## LiAg₃ (space group Cmmm, no. 65)
DFT (LDA) results
volume: 15.5 Å³/atom

## WMo3O8 (space group P-6m2), +2% uniaxial strain along [1-100]
rev-vdW-DF2 results
volume: 11.6 Å³/atom

## InAlAs2 (space group P4/mmm)
DFT (LDA) results
volume: 20.5 Å³/atom

## ordered Nb₀.₅Ta₀.₅C (space group P4/mmm, no. 123)
DFT-r2SCAN results
volume: 11.3 Å³/atom

## cubic perovskite CsCdCl₃
MS2 results
volume: 29.2 Å³/atom
experiment: volume 28.12 Å³/atom (diffraction)

## LiZnB2 (space group P-6m2), at 6 GPa
DFT-PBE results
volume: 9.9 Å³/atom

## In3GaSe4 (space group P3m1), +1% biaxial strain in the (11-20) plane
PBE+D3(BJ) results
volume: 28.6 Å³/atom

## ordered Mg₀.₅Zn₀.₅Sn₂O₅ (space group Amm2, no. 38)
DFT-r2SCAN results
volume: 13.1 Å³/atom

## NaSb3O9 (space group P6/mmm), +1% biaxial strain in the (0001) plane
PET-OMat-S (machine-learned potential) results
volume: 15.1 Å³/atom

## Pb3Si3P8 (space group P-6)
DFT-PBEsol results
volume: 25.5 Å³/atom

## ZrMoS4 (space group P-6m2)
GFN1-xTB (tight binding) results
remark: doubtful: it relaxed to a cell whose proportions differ from the given one's by over 8%
volume: 19.5 Å³/atom

## SnSi₁₁ (space group Cm, no. 8), at 4 GPa
DFT-PBE results
volume: 22.2 Å³/atom

## Na4SbNbAs4 (space group I222)
DFT-PBE results
volume: 29.0 Å³/atom

## IrPt2NiAl4 (space group Pmm2)
SevenNet-l3i5 (machine-learned potential) results
volume: 14.0 Å³/atom

## FeNbO₄ (space group I4̄m2, no. 119)
vdW-DF-C09 results
remark: not the ground state
volume: 12.3 Å³/atom
experiment: FeNbO4 (P2/c): volume 10.82 Å³/atom (diffraction)

## Re₂MoO₉ (space group P4/mmm, no. 123), +1.5% biaxial strain in the (110) plane
PET-OMat-S (machine-learned potential) results
volume: 14.0 Å³/atom

## Hf₂TiMoSi₄ (space group Pm, no. 6), +1% biaxial strain in the (001) plane
DFT-PBE results
volume: 16.0 Å³/atom

## Pb₂ZrNbO₆ (space group Fm3̄m, no. 225)
MACE-MPA-0 (machine-learned potential) results
volume: 14.3 Å³/atom

## Mg4SeTe3 (space group P-4m2), +1.5% biaxial strain in the (100) plane
TPSS results
volume: 32.9 Å³/atom

## Pt₅Pd₃Si₈ (space group Pm, no. 6), +2% uniaxial strain along [001]
PET-OMAD-S (machine-learned potential) results
volume: 14.8 Å³/atom

## c-Zr₃N₄ (space group I4̄3d, no. 220)
DFT (LDA) results
volume: 10.4 Å³/atom
experiment: volume 10.94 Å³/atom (diffraction)

## LuScTa₂O₈ (space group C2, no. 5), -2% biaxial strain in the (001) plane
MACE-MPA-0 (machine-learned potential) results
volume: 11.4 Å³/atom

## Nb₃W₃Co₆Ni (space group Cm, no. 8)
PET-OMat-S (machine-learned potential) results
volume: 13.3 Å³/atom

## MgGeTe₃ (space group Pm, no. 6), +1.2% biaxial strain in the (001) plane
rev-vdW-DF2 results
volume: 30.4 Å³/atom

## HfNbCN (space group P4/mmm, no. 123)
DFT-PBEsol results
volume: 11.2 Å³/atom

## Tl₃AsO₃ (space group R3m, no. 160)
MACE-MPA-0 (machine-learned potential) results
volume: 24.6 Å³/atom

## Be₃ZnSe₄ (space group P3m1, no. 156)
WC results
volume: 18.2 Å³/atom

## ordered Sc₀.₅In₀.₅N (space group R3̄m, no. 166), +1.6% biaxial strain in the (0001) plane
DFT-PBEsol results
volume: 12.1 Å³/atom

## ordered CdSe₀.₅Te₀.₅ (space group P3m1, no. 156)
DFT-PBE results
volume: 33.0 Å³/atom

## FeAs (space group P6₃/mmc, no. 194)
DFT-PBEsol results
volume: 13.6 Å³/atom
experiment: FeAs (Pnma): volume 13.81 Å³/atom (diffraction)

## Fe₃Pt₂Pd₃ (space group P4̄m2, no. 115)
DFT-PBE results
volume: 14.4 Å³/atom

## ordered CdSe₀.₂₅S₀.₇₅ (space group P4̄3m, no. 215)
DFT-r2SCAN results
volume: 26.2 Å³/atom